{"compound": "Bi2O2(TeO3)", "space_group": "Aem2", "method": "DFT-r2SCAN", "mean atomic volume [Å3/atom]": 17, "experiment": "volume = 16.48 Å³/atom (diffraction)"}
{"compound": "Ca3Bi2 (tricalcium dibismuthide)", "space_group": "P-3m1, no. 164", "method": "a fit to the RPA's screening (on r2SCAN's bands)", "inverse screening length μ [Å⁻¹]": 1.10}
{"compound": "CuMg2P3Sr2", "space_group": "P6_3/mmc, no. 194", "method": "DFT-r2SCAN", "mass density [g cm⁻³]": 3.56, "formation energy ΔE_cp relative to the most competing phases [meV per atom]": 10, "atomization energy per atom [eV per atom]": 3.70}
{"compound": "GaIrTh", "space_group": "P-62m, no. 189", "method": "r2SCAN, from the optical spectrum", "conduction-electron plasma energy [eV]": 3.24}
{"compound": "LaLu5Pd4", "space_group": "P4/mmm, no. 123", "method": "a learned potential, which relaxed it where DFT didn't", "MLFF-relaxed volume [Å3/atom]": 22.30, "formation energy from geometry optimization with a machine learning interatomic potential alone [eV per atom]": -0.762, "ML-predicted energy above hull at the ML-relaxed geometry [meV per atom]": 23}
{"compound": "Li2Se2Zn", "space_group": "P3m1, no. 156", "method": "DFT-r2SCAN", "high-frequency dielectric constant ε_∞ (r2SCAN)": 5.41}
{"compound": "HgO2Rb2", "space_group": "I4/mmm, no. 139", "method": "DFT-r2SCAN", "magnetic moment [Bohr magnetons per atom]": 0.0}
{"compound": "Ca4Cu3IrN4", "space_group": "Cmmm, no. 65", "method": "phonons alone in r2SCAN, at 300 K", "electron MFP at room temperature from r²SCAN [nm]": 62.9}
{"compound": "B4N4Te3", "space_group": "P2, no. 3", "method": "DFT-r2SCAN", "computed minimum vertical gap between the valence and conduction bands [eV]": 1.59}
{"compound": "FrO12Te2V3", "space_group": "P6_3, no. 173", "method": "DFT-r2SCAN", "minimum principal piezoelectric strain coefficient for a field along the polar axis [pC/N]": 1.1, "maximum thickness-shear mode (TSM) coupling k² [%]": 0.4, "maximum effective transverse piezoelectric coefficient e31,f [C/m2]": 0.46, "(e31,f²/ε)_max [GPa]": 2.3}
{"compound": "Ag2Si2Tb", "space_group": "I4/mmm, no. 139", "method": "DFT-r2SCAN", "ΔH_f [eV per atom]": -0.4}
{"compound": "LaCuSi3", "space_group": "I4mm", "method": "r2SCAN+rVV10", "mass density [g cm⁻³]": 5.41, "formation energy ΔE_cp relative to the most competing phases [meV per atom]": 102, "atomization energy per atom [eV per atom]": 5.00, "electronic DOS g(E_F) [per eV per atom]": 0.39}
{"compound": "Ac2La4O6Te3", "space_group": "I4/mmm, no. 139", "system": "temperature: 300", "method": "DFT-r2SCAN", "LTC in the direction of easiest heat flow at room temperature from the phonon Boltzmann equation at the r2SCAN level [W/m-K]": 8.42, "lattice thermal conductivity along the least conductive direction at room temperature (r2SCAN) [W/m-K]": 2.05, "r2SCAN anisotropy ratio (max/min) of the lattice thermal conductivity κ_L at room temperature": 4.1, "κ_L (avg., isotopically pure, 300 K, r2SCAN-BTE) [W/m-K]": 6.42, "mean fractional phonon linewidth ⟨Γ/ω⟩ at room temperature from r²SCAN [%]": 1.5, "Γ_4ph/Γ_total of heat-carrying phonons at room temperature (r2SCAN, BTE) [%]": 13}
{"compound": "B4LuNb", "space_group": "P6/mmm, no. 191", "method": "DFT-r2SCAN", "computed band gap [eV]": 0.0}
{"compound": "MgAlSi", "space_group": "Pnma", "method": "DFT-r2SCAN", "mean atomic volume [Å3/atom]": 17}
{"compound": "AgSb2", "space_group": "Pa-3, no. 205", "method": "DFT-r2SCAN", "ΔH_f [eV per atom]": 0.2}